Computed values

Compound  Symmetry  System  Functional  Remark  net spin moment [μB per atom]  measured
FeCoB2  Imma, orthorhombic  -  PBEsol  -  0.32  -
manganese monoboride  Cmcm, orthorhombic  +2% biaxial strain in the (001) plane  HSE06  -  1.31  unstrained MnB (Cmcm): saturation moment per atom = 0.77 μB (10 K, vibrating-sample magnetometry)
CuFeSb  P4/nmm  -  PBEsol  -  0.73  saturation moment per atom = 0.5667 μB (polycrystal, 2 K, SQUID magnetometry)
Cu2NiSnO4  P2/m  spins up-down-up-down  AM05+U  -  0.00  -
Pt6Mn5Cu  C2/m, monoclinic  -  HSE06  not the ground state  1.94  -
Ni4Cu3  I4/mmm, tetragonal  +1.5% biaxial strain in the (001) plane  HISS  -  0.43  -
Co7Ge  Pmm2, orthorhombic  -  r2SCAN  -  1.49  -
CuS2C2O6H6  P-1, triclinic  -  LDA  -  0.00  -
VFe  Imma, orthorhombic  -  BLYP  -  0.55  VFe (CuZn type, Pm-3m): saturation moment per atom = 0.49 μB (0 K, ordered state)
Fe6AlGe  P-6m2  spins ferromagnetic  LDA (VWN)  -  1.47  -
MnPtNi4  Cmmm  -  r2SCAN  -  1.16  -
AlCoF6  R-3, rhombohedral  -  rMS-RPBEl  -  0.50  -